Simulation summary

Crystal, Symmetry, System, measured, Theory, Atomic volume [Å3/atom]
TaMo, R-3m, +1.5% biaxial strain in the (0001) plane, -, r²SCAN, 17.0
Lu-In compound LuIn3, "Pm-3m, #221", -, volume 23.59 Å³/atom (diffraction), GGA-PBE, 24.5
Cd2STe, "P-4m2, #115", -, -, DFT-LDA, 28.7
GaAl3N4, P3m1, -, -, r²SCAN, 10.8
TaTiCSi, "R3m, #160", -, -, SevenNet-l3i5 (machine-learned potential), 13.4
Th-Ru-Sn compound ThRu2Sn2, "I4/mmm, #139", -, -, r²SCAN, 21.6
WMoO6, P4mm, -, -, GGA-PBE, 14.5
Pd2GeSi, "Pmn21, #31", "(001) biaxial strain, ε = +0.75%", -, r²SCAN, 15.6
tin germanide (Sn5Ge3), "Cm, #8", -, -, PET-OMat-S (machine-learned potential), 31.7
lithium osmium iron nitride (Li2OsFeN6), "R-3, #148", P = 4 GPa, -, GGA-PBE, 9.3
anatase TiO2, I41/amd, +2% biaxial strain in the (001) plane, unstrained TiO2 (I41/amd): volume 11.17 Å³/atom (diffraction), r²SCAN, 11.6
Fe-Co-Ni compound Fe3Co2Ni, "P-3m1, #164", "(0001) biaxial strain, ε = +1.5%", -, EAM (force field), 11.7